ZrPdZn11 (P-1) | GAM | average DOS within approximately ±0.4 eV of the Fermi level: 0.307 states/eV per atom
Ba2Cd (I4/mmm), (110) surface, 14.8 Å film | r²SCAN+SOC | average DOS within approximately ±0.2 eV of the Fermi level: 1.097 states/eV per atom
strontium platinum boride SrPt2B (P3_212, trigonal), point defect Al_B, on 1 of 9 sublattice sites | HSE06 | average DOS within approximately ±0.4 eV of the Fermi level: 0.307 states/eV per atom
intermetallic RhPd2Pt6 (Immm, orthorhombic) | PET-OMat-S (machine-learned potential) | bulk modulus B0: 221 GPa
AlB2-type ScB2, point defect Sr_Sc, on 1 of 8 sublattice sites | PBEsol | average DOS within approximately ±0.4 eV of the Fermi level: 0.314 states/eV per atom
intermetallic SrCa2Ga2 (I4/mmm, tetragonal), point defect Ta_Sr, on 1 of 5 sublattice sites | r²SCAN+SOC | average DOS within approximately ±0.4 eV of the Fermi level: 0.695 states/eV per atom
rocksalt SnTe | mBEEF | average volume per atom: 32 Å³/atom; vs expt.: volume 31.55 Å³/atom (diffraction)
intermetallic La6Al7 (R-3m, rhombohedral), point defect Y_La (16-fold site), on 1 of 12 sublattice sites | PET-OMat-S (machine-learned potential) | substitution energy E_sub: 0.1 eV
lead tin telluride PbSnTe2 (R3m, rhombohedral), (11-20) slab, 8.8 Å thick film | r2SCAN | E_vac − E_VBM: 4.8 eV
CuAgHgSnS2Se2 (P1) | PBEsol | average volume per atom: 24 Å³/atom
BaAuIn2Ge (I4mm), neutral Au vacancy, 25-atom cell, from the pure elements | PET-OMat-S (machine-learned potential) | E_form: 1.3 eV
Ti4C2GeSn (P-6m2, hexagonal), point defect Zn_Sn, on 1 of 4 sublattice sites | optB86b-vdW (remark: doubtful: it includes the strain energy of another functional's geometry) | substitution energy E_sub: 0.1 eV